First-principles data

Formula & Space group & measured & Functional & Result \\
\hline
rhombohedral LiVBr$_{3}$ & R32 & - & r²SCAN+rVV10 & highest magnetic moment on any atom 2.53 μB; saturation magnetization 0.00 T; FM stabilisation energy against the most favourable competing order -86.4 meV per magnetic atom \\
Bi2AlS2Cl5 & P-1 & - & GGA-PBE & net spin moment 0.0 μ_B/atom \\
rhombohedral NaFeS$_{2}$ & R3 & - & r²SCAN & highest magnetic moment on any atom 3.47 μB; saturation magnetization 0.00 T; FM stabilisation energy against the most favourable competing order -436 meV per magnetic atom \\
ThO2 & Fm-3m & band gap = 5.4 eV (fluorite (cubic), single crystal, spectroscopic ellipsometry) & HSE06 & theoretical energy gap 6.1 eV \\